Compound & Space group & Functional & Result & lab value \\
\hline
MgNi$_3$C & Pm$\bar{3}$m & B3LYP & spin moment of nickel 0.10 μB & - \\
RbCoF$_3$ (rubidium cobalt trifluoride) & Pm$\bar{3}$m & PBE+U & total (electronic + ionic) dielectric constant 8 & static permittivity 6.14 (capacitance at 100 kHz) \\